Simulation summary

TPSS gives Sn₃PbSi₂ in Imm2 (+1.2% (100) biaxial strain) a near-Fermi-level density of states (DOS, window half-width ≈ 0.2 eV) of 0.098 states/eV per atom.
vdW-DF2 predicts that AlB2-type CrB₂ (+0.75% (11-20) biaxial strain) has a near-Fermi-level density of states (DOS, window half-width ≈ 0.2 eV) of 0.649 states/eV per atom, an average Fermi velocity of 2.966 10⁵ m/s, a spin polarisation near the Fermi level of 52.78 % and a max. atomic spin moment ms of 1.729 Bohr magnetons. As measured, CrB2 (P6/mmm) has an ordered moment of 0.5 μB (for Cr, in a cycloidal order, by neutron scattering, on a very thin sample).
LDA predicts that In₅NAs₄ in Imm2 has a near-Fermi-level density of states (DOS, window half-width ≈ 0.2 eV) of 0.035 states/eV per atom.
mBEEF gives HfVCN in P-6m2 (remark: doubtful: the average over energy may be far from the value at the Fermi level itself, and can even change the other way) a near-Fermi-level density of states (DOS, window half-width ≈ 0.2 eV) of 0.170 states/eV per atom.
r²SCAN+D3(BJ) predicts that Ba2TaO4 in I4/mmm (at 6 GPa) has a near-Fermi-level density of states (DOS, window half-width ≈ 0.2 eV) of 0.280 states/eV per atom.
r²SCAN predicts that Ta₂PtPd in Cmmm has a near-Fermi-level density of states (DOS, window half-width ≈ 0.2 eV) of 0.612 states/eV per atom and an average Fermi velocity of 5.643 10⁵ m/s.
vdW-DF-cx predicts that Ti₃Sn in Pm-3m (+1% strain along [111], no Poisson relaxation) has a near-Fermi-level density of states (DOS, window half-width ≈ 0.2 eV) of 1.482 states/eV per atom, an elastic strain energy of 1.038 meV per atom and a uniaxial stress σ (positive in tension) of 2.373 GPa.
LDA predicts that HfRu₂Ge in Fm-3m has a near-Fermi-level density of states (DOS, window half-width ≈ 0.2 eV) of 0.092 states/eV per atom.
LDA predicts that Ir2CuAl in Fm-3m has a near-Fermi-level density of states (DOS, window half-width ≈ 0.2 eV) of 0.941 states/eV per atom and an average Fermi velocity of 3.830 10⁵ m/s.
LDA gives Y₃PdAg₂ in P4/mmm (constrained to the Sc₃PdAg₂ lattice) a near-Fermi-level density of states (DOS, window half-width ≈ 0.2 eV) of 0.757 states/eV per atom.
r²SCAN gives Ca2Mg2Au4AlGa in C222 (-4.5% biaxial strain in the (010) plane, other dimensions held) (remark: doubtful) a near-Fermi-level density of states (DOS, window half-width ≈ 0.2 eV) of 0.381 states/eV per atom.
r²SCAN+D4 predicts that In₄BiSb₂Se in I-42m has a near-Fermi-level density of states (DOS, window half-width ≈ 0.2 eV) of 0.253 states/eV per atom.